r²SCAN+D3(BJ) gives W2VSe4Te2 [P3m1] (ε_biax = -2% in the (0001) plane) a net magnetization of 0.11 μB per atom.
r2SCAN meta-GGA predicts that CuCrO4 [Cmcm] (+1.6% [100] uniaxial strain) has a net magnetization of 0.17 μB per atom.
DFT-LDA predicts that UAu2 [Cmmm] has a net magnetization of 0.00 μB per atom.
HSE06 hybrid DFT predicts that Li2MnCl4 [I-42m] (ε_biax = +0.8% in the (001) plane) has a net magnetization of 0.71 μB per atom.
r2SCAN meta-GGA gives rhombohedral BiFeO3 (+2.25% shear, axes [1-100] and [0001]) a net magnetization of 0.00 μB per atom. Measurements on BiFeO3 (perovskite) find a saturation moment per atom of 0.01 μB (in a saturating field, 5 K, weak ferromagnetism of canted antiferromagnet, epitaxial film, SQUID magnetometry).
DFT-LDA gives FeNi3 [I4/mmm] a net magnetization of 1.09 μB per atom. In experiments on FeNi3 (Pm-3m), the saturation moment per atom is 1.183 μB (magnetic induction).
mBEEF gives CoPtAl2 [P2_1] (+1.5% [100] uniaxial strain) a net magnetization of 0.26 μB per atom.
AM05 predicts that Ni2Au [P-3m1] (with the lattice vectors of Rh2Au) (remark: doubtful) has a net magnetization of 0.47 μB per atom.
r2SCAN meta-GGA predicts that Co2Al3 [I4/mmm] (at p = 4.5 GPa) has a net magnetization of 0.22 μB per atom.
WC gives CoPd2 [Immm] a net magnetization of 0.88 μB per atom.
HSE06 hybrid DFT gives Zr2TiCu3 [P4/mmm] a net magnetization of 0.51 μB per atom.
DFT-LDA gives VAl2 [I4/mmm] (remark: not the ground state) a net magnetization of 0.00 μB per atom.
HSE06 hybrid DFT gives CuAs2O6 [P-1] a net magnetization of 0.11 μB per atom.
rSCAN gives Co4PdRu3 [P-6m2] (remark: not the ground state) a net magnetization of 0.98 μB per atom.
PBEsol+SOC gives YCo2Zn [Pmma] a net magnetization of 0.62 μB per atom.
MS-B86bl gives FeZn6 [Fm-3m] (FM ordering) a net magnetization of 0.20 μB per atom.
r²SCAN+rVV10 predicts that ZrFe4Al8 [I4/mmm] (at p = 5 GPa) has a net magnetization of 0.46 μB per atom.
TM gives cubic BaFeO3 (+2.4% [001] uniaxial strain) a net magnetization of 0.71 μB per atom. When unstrained BaFeO3 (cubic perovskite, Pm-3m) is measured, the saturation moment per atom is 0.7 μB (powder, in a saturating field, magnetisation).
r2SCAN meta-GGA gives Gd2Zn2Cu [C2/m] (remark: doubtful: it relaxed to a cell whose proportions differ from the given one's by over 8%) a net magnetization of 3.25 μB per atom.
DFT (PBEsol) gives Rb3RhO4 [I4/mmm] (-2% [100] uniaxial strain) a net magnetization of 0.25 μB per atom.
r²SCAN+rVV10 gives MnNbSe3 [P2_1/m] (with the lattice vectors of MnVSe3) a net magnetization of 0.00 μB per atom.
WC predicts that Fe3Co2 [I4/mmm] has a net magnetization of 2.22 μB per atom.
DFT (PBEsol) predicts that Mg2Mn3S2Te3 [R3m] has a net magnetization of 1.48 μB per atom.
r²SCAN+rVV10 gives TiMoWO9 [P4mm] a net magnetization of 0.16 μB per atom.